Calculated properties

formula	symmetry	system	theory	remark	average volume per atom [Å3/atom]	measured
NbTiSi₂	No. 65	-	BLYP	-	16	-
Ag₂CuSn	No. 25	under biaxial strain of -0.8% in the (001) plane	PET-OMAD-S (machine-learned potential)	-	17	-
Sc₃Co₂Ge₃	No. 63	-	PBEsol	-	16	volume 16.76 Å³/atom (diffraction)
GdAu₂	No. 191	pressure: 3 GPa	rSCAN	-	21	-
CaVPbO₅	No. 12	-	PBE+U	-	14	-
Hf3Ni2Si3	Cmcm	-	MACE-MPA-0 (machine-learned potential)	-	15	volume 15.35 Å³/atom (diffraction)
ScAlO₃	No. 155	pressure: 4 GPa	rigid-ion Morse (force field)	-	10	ScAlO3 (Pnma) at ambient pressure: volume 9.30 Å³/atom (293 K, diffraction)
ScF3	Pm-3m	-	PBE	-	17	volume 16.15 Å³/atom (300 K, diffraction)
BaPd2As2	P4/mmm	-	PET-OMat-S (machine-learned potential)	doubtful: it relaxed to a cell whose proportions differ from the given one's by over 8%	23	-
Na₂MoSe₄	No. 189	-	MACE-MPA-0 (machine-learned potential)	doubtful: it relaxed to a cell whose proportions differ from the given one's by over 8%	23	-
TaRe2Mo2P5	Amm2	at 7.5 GPa	PBE	-	14	-
MgGeO₂	No. 99	-	rev-vdW-DF2	-	16	-
ordered Ca₀.₅Sr₀.₅NbO₃	No. 123	-	PBE	-	13	-
TaWRu₃Co₃	No. 99	-	r²SCAN	-	13	-
MgScS₂I	No. 119	under biaxial strain of -1.5% in the (001) plane	PET-MAD-S 1.6 (machine-learned potential)	-	26	-
MnFe₂Pt₂Ni₇	No. 47	+2% strain applied along the [001] axis	PBE	-	12	-
TiTaNbN₃	No. 25	-1% strain applied along the [001] axis	PBEsol	-	10	-
Sn2STe	Pm	-	LDA	-	28	-
ordered Ta₀.₅Nb₀.₅VO₅	No. 6	-	SevenNet-0 (machine-learned potential)	-	13	-
Mg₆Zn₂CN	No. 123	under biaxial strain of -0.8% in the (100) plane	PET-OMat-S (machine-learned potential)	-	16	-
zinc blende GaAs	No. 216	-	LDA	-	22	volume 22.59 Å³/atom (diffraction)
θ-TaN	P-6m2	-	PET-OMAD-S (machine-learned potential)	-	11	volume 10.78 Å³/atom (diffraction)
ordered Hf₁.₅Zr₀.₅NbN₃	No. 156	under biaxial strain of +1.2% in the (0001) plane	r²SCAN	-	11	-
tausonite (SrTiO₃)	-	-	PET-MAD-S 1.6+D3(BJ) (machine-learned potential)	-	12	volume 11.91 Å³/atom (diffraction)
2H-SiC	P63mc	at 12 GPa, started as wurtzite	non-SCC DFTB (tight binding)	-	10	SiC (P63mc) at ambient pressure: volume 10.34 Å³/atom (diffraction)
AlBN₂	No. 187	pressure: 2 GPa	PBE+D3	-	12	-
HfMo₂N₃	No. 12	50% unlike-species pairs, C2/m ordering	PBEsol	-	10	-
ordered Cd₀.₅Hg₀.₅S	No. 115	-	PBE	-	27	-
CoNiTe₂	No. 164	-2% strain applied along the [0001] axis	SevenNet-l3i5 (machine-learned potential)	-	18	-
ordered Cs₂Hf₀.₅Ti₀.₅Cl₆	No. 166	pressure: 2 GPa	PBEsol	-	27	-
Ti4GeSi	P-6m2	at 6 GPa	MACE-MPA-0 (machine-learned potential)	-	15	-
SrCeO₃	No. 156	under biaxial strain of +1.6% in the (0001) plane	PBE	-	16	-